First-principles data

* PtPd$_2$CoSi$_4$ (Pm, no. 6): DFT (PBEsol) length of lattice vector a 5.442 Å, lattice constant b 3.423 Å, lattice constant c 5.930 Å, crystal density 8.706 g cm⁻³, mean nearest-neighbour distance 2.353 Å, lattice angle β of the conventional cell 90.47 deg
* B1 CdTe: SCAN atomic volume 27.6 Å³ per atom [lab value: CdTe (F-43m): volume = 34.01 Å³/atom (diffraction)]
* ordered Ge$_{0.5}$Si$_{0.5}$C (P3m1, no. 156), (0001) in-plane biaxial strain of -1%: DFT (PBEsol) (remark: without LO-TO splitting) ω$_{max}$(Γ) 863 1/cm
* Sr$_2$SnTiO$_6$ (I4/m, no. 87): DFT (PBE) calculated minimum direct band gap 2.876 eV
* MnNiAs$_2$ (P$\bar{3}$m1, no. 164), (0001) in-plane biaxial strain of -1.2%: optB88-vdW (remark: not the ground state) magnetic moment per atom 0.57 Bohr magnetons per atom
* CaCdI$_4$ (C2/m, no. 12): PBE+D3(BJ) crystal density 4.872 g cm⁻³, mean nearest-neighbour distance 3.034 Å, length of lattice vector a 14.05 Å, lattice constant b 4.329 Å, lattice constant c 7.516 Å, lattice angle β of the conventional cell 100.2 deg
* TaMoC$_2$ (P$\bar{3}$m1, no. 164): PET-OMAD-S (machine-learned potential) (remark: without LO-TO splitting) ω$_{max}$(Γ) 684 1/cm
* CuSbPCl (P3m1): DFT-LDA hole effective mass m$_h$* harmonically averaged over directions 0.609 m_0
* NbTa$_2$Si$_6$ (C222, no. 21), in the NbV$_2$Si$_6$ lattice: DFT (PBE) mean nearest-neighbour distance 2.516 Å, mean distance between the tantalum site and the 10 closest atoms 2.636 Å
* ordered Cd$_{0.2}$Zn$_{0.8}$S (R3m, no. 160), under uniaxial strain of +0.75% in the [0001] direction: DFT (PBEsol) hole effective mass m$_h$* harmonically averaged over directions 0.503 m_0, E$_{strained}$ − E$_{unstrained}$ 0.344 meV per atom, longitudinal stress in uniaxial tension (+) or compression (−) 0.858 GPa
* ReW2TaSe8 (Pmm2, orthorhombic), ε_[001] = +1.6%, uniaxial: r²SCAN+rVV10 density of states within about 0.4 eV of the Fermi energy 0.327 states/eV per atom, spin polarisation near the Fermi level 12.01 %, maximum site-projected spin moment 0.434 Bohr magnetons
* SrF2 (Pnma): DFT (PBE) atomic volume 15.4 Å³ per atom [lab value: SrF2 (Fm-3m): volume = 15.54 Å³/atom (diffraction)]
* Fe2TiO5 (Cmcm), +3% biaxial strain in the (100) plane: PBE+U magnetic moment per atom 0.00 Bohr magnetons per atom
* ordered Ta$_{0.5}$Nb$_{0.5}$Se$_4$ (P422, no. 89): DFT (PBE) atomic volume 23.5 Å³ per atom
* CdTeMoO$_6$, freestanding sheet: HSE06@PBE calculated minimum direct band gap 4.838 eV
* InGaAsSb (R3m, no. 160), (0001) in-plane biaxial strain of +3.6%: DFT (PBE) length of lattice vector a 4.542 Å, lattice constant c 21.26 Å, crystal density 5.000 g cm⁻³, mean nearest-neighbour distance 2.684 Å, shortest Sb nearest-neighbour distance 2.691 Å, longest Sb–neighbour distance in the first coordination sphere 2.826 Å
* HfZrTi$_2$O$_8$ (C222, no. 21), (001) in-plane biaxial strain of +1.5%: DFT (PBEsol) E$_{strained}$ − E$_{unstrained}$ 3.277 meV per atom, average in-plane normal stress (+ tensile, − compressive) 2.897 GPa
* BaSrPbSnO6 (P3m1): PBE+U calculated E$_g$ 1.42 eV
* zinc-blende GaAs (F-43m): r²SCAN+rVV10 calculated E$_g$ 1.00 eV [lab value: band gap = 1.42 eV (zincblende, 300 K, spectroscopic ellipsometry)]
* CsGeBrI$_2$ (P4/mmm, no. 123): DFT (PBEsol) calculated minimum direct band gap 0.240 eV
* AlNi (R$\bar{3}$m, no. 166): DFT-LDA density of states within about 0.2 eV of the Fermi energy 0.370 states/eV per atom
* AlB$_5$N$_6$ (Cm, no. 8), (100) in-plane biaxial strain of -3.6%: DFT-LDA length of lattice vector a 14.02 Å, lattice constant b 2.521 Å, lattice constant c 4.146 Å, crystal density 3.743 g cm⁻³, mean nearest-neighbour distance 1.537 Å, shortest N nearest-neighbour distance 1.474 Å
* Cu$_2$InAlO$_4$ (C2/m, no. 12), (001) in-plane biaxial strain of +0.5%: SevenNet-0 (machine-learned potential) lowest optical phonon frequency at Γ (imaginary shown as negative) 99.94 1/cm
* Cd$_2$Ge (Fm$\bar{3}$m, no. 225): r2SCAN meta-GGA crystal density 7.096 g cm⁻³, mean nearest-neighbour distance 2.828 Å, length of lattice vector a 6.530 Å, mean distance between the cadmium site and the 4 closest atoms 2.828 Å